Simulation summary

Compound & Space group & System & Method & Remark & Result & lab value \\
\hline
Sb$_{2}$SeTe$_{2}$ & C2/m & +1% biaxial strain in the (001) plane & PBEsol & - & lattice parameter a 20.02 Å; cell parameter along the b axis 4.230 Å; lattice parameter c 7.191 Å; crystallographic density D$_{x}$ 6.370 g/cm3; mean NN distance 2.891 Å; minimum distance from Te to its nearest neighbors 2.982 Å & - \\
2H-CuGaO$_{2}$ & - & +1% biaxial strain in the (11-20) plane & LDA & - & E(ε) − E(0) 2.830 meV per atom; average in-plane stress (tensile positive) 4.264 GPa & - \\
Ti$_{2}$CrN$_{3}$ & C2/m & +4.5% shear strain between [010] and [001] & PBEsol & - & mean NN distance 2.035 Å; minimum distance from Ti to its nearest neighbors 2.028 Å; distance from titanium to the furthest atom in its first coordination sphere 2.126 Å & - \\
V$_{2}$Se$_{3}$Te & Pmn2$_{1}$ & - & PBE+D3(BJ) & - & average volume per atom 20.4 Å^3/atom & - \\
O1-NiO$_{2}$ & P$\bar{3}$m1 & +1.5% biaxial strain in the (0001) plane, other dimensions held & LDA & without LO-TO splitting & maximum zone-center phonon frequency (no LO-TO splitting) 643 cm-1 & - \\
GeSiC & Imm2 & -1% biaxial strain in the (001) plane & GFN1-xTB (tight binding) & - & calculated VBM–CBM gap 0.00 eV & - \\
WMoS$_{2}$Te$_{2}$ & P$\bar{6}$m2 & +0.75% shear strain between [11-20] and [0001] & PBE+D3(BJ) & - & mean NN distance 2.566 Å; minimum distance from Te to its nearest neighbors 2.689 Å; distance from tellurium to the furthest atom in its first coordination sphere 2.690 Å & - \\
Mg$_{3}$STe$_{2}$ & I$\bar{4}$m2 & - & MACE-MPA-0 (machine-learned potential) & - & single-crystal elastic constant C44 19.11 GPa; Poisson's ratio (Voigt–Reuss–Hill average) 0.344; aggregate compressional wave velocity V$_{P}$ 4.354 km/s; aggregate shear-wave velocity V$_{S}$ 2.124 km/s; Debye temperature from elastic constants 227.5 K & - \\
CoCuSi$_{2}$ & Pmn2$_{1}$ & - & PBE & - & N(E) within ~0.2 eV of E$_{F}$ 0.395 states/eV per atom & - \\
Sc$_{2}$InP$_{3}$ & P$\bar{6}$m2 & - & r2SCAN & - & N(E) within ~0.2 eV of E$_{F}$ 0.172 states/eV per atom & - \\
ScAlN$_{2}$ & I4$_{1}$/amd & - & PBEsol & - & average volume per atom 9.9 Å^3/atom & - \\
Mn$_{4}$GaAlO$_{7}$ & P6$_{3}$/mmc & - & r2SCAN & - & maximum spin magnetic moment on a single atom 4.430 μB & - \\
gamma-Y$_{2}$Si$_{2}$O$_{7}$ & - & - & MACE-MPA-0 (machine-learned potential) & - & formation energy -3.39 eV/atom & - \\
TaSiC$_{2}$ & R3m & - & PET-MAD-S 1.6 (machine-learned potential) & - & average volume per atom 12.2 Å^3/atom & - \\
Ge$_{3}$Si$_{5}$ & Cm & +3% uniaxial strain along [100] & PBE & - & hole effective mass (harmonic mean over directions) 0.164 m_e & - \\
α-MgCl$_{2}$ & - & - & PBE+D3(BJ) & - & single-crystal elastic constant C33 23.79 GPa; single-crystal elastic constant C44 5.19 GPa; Poisson's ratio (Voigt–Reuss–Hill average) 0.261 & - \\
AlGaHfMoO$_{8}$ & Cm & - & r2SCAN & - & average volume per atom 12.2 Å^3/atom & - \\
RuCoSi$_{4}$ & R$\bar{3}$m & - & PBE & doubtful: it includes the strain energy of another functional's geometry & formation energy -0.34 eV/atom & - \\
K$_{2}$TaNbO$_{6}$ & P4/mmm & +1.2% shear strain between [100] and [001] & PBEsol & doubtful & electron band mass 0.39 m_e & - \\
AlSb & F-43m & - & PBE & without LO-TO splitting & maximum zone-center phonon frequency (no LO-TO splitting) 303 cm-1 & highest zone-centre phonon = 319 cm⁻¹ (infrared reststrahlen reflectivity) \\
Ti$_{2}$NbCN$_{2}$ & P3m1 & - & PBE & - & N(E) within ~0.2 eV of E$_{F}$ 0.379 states/eV per atom & - \\
CdHgS$_{2}$ & P3m1 & +2% uniaxial strain along [11-20] & PBEsol & - & mean lateral strain ε$_{lat}$ -0.750 % & - \\
SnGeSiN4 & Pm & -3.6% biaxial strain in the (100) plane, other dimensions held & PBEsol & - & mean NN distance 1.785 Å; minimum distance from Si to its nearest neighbors 1.693 Å; distance from silicon to the furthest atom in its first coordination sphere 1.758 Å & - \\
SnO2 & Fd-3m & - & r2SCAN & - & electron band mass 0.28 m_e & SnO2 (P42/mnm): electron mass = 0.3 m_e (density-of-states) \\
NbTaCSi & Pmm2 & - & PBEsol & - & min. optical phonon freq. at Γ (imag. as negative) 124.3 cm-1 & - \\
AlB$_{2}$ & P6/mmm & +1.5% biaxial strain in the (10-10) plane & PET-OMAD-S (machine-learned potential) & - & average volume per atom 8.7 Å^3/atom & - \\
InSc$_{2}$BN$_{4}$ & P3m1 & - & B3LYP & - & calculated minimum direct band gap 2.424 eV & - \\
Na$_{2}$AgBi$_{3}$S$_{6}$ & C2/m & -0.5% biaxial strain in the (001) plane & r2SCAN & - & electron band mass 0.26 m_e & - \\
ZnO & P4$_{2}$/mnm & +1% biaxial strain in the (001) plane & r2SCAN & - & average volume per atom 12.5 Å^3/atom & unstrained ZnO (P63mc): volume = 11.90 Å³/atom (293 K, diffraction) \\
Na2H2SbCl & Pm & at 2 GPa & PBE & doubtful & hole effective mass (harmonic mean over directions) 0.760 m_e & - \\
GeS & Pnma & on the lattice of GeSe & rev-vdW-DF2 & - & G$_{H}$ 11.40 GPa; E$_{VRH}$ 25.74 GPa; Poisson's ratio (Voigt–Reuss–Hill average) 0.129 & - \\
PbBr$_{2}$ & Cmce & - & r2SCAN & doubtful: a label or description may not fit the structure that was computed & calculated VBM–CBM gap 2.89 eV & PbBr2 (Pnma): band gap = 4.1 eV (8 K, two-photon excitation spectroscopy) \\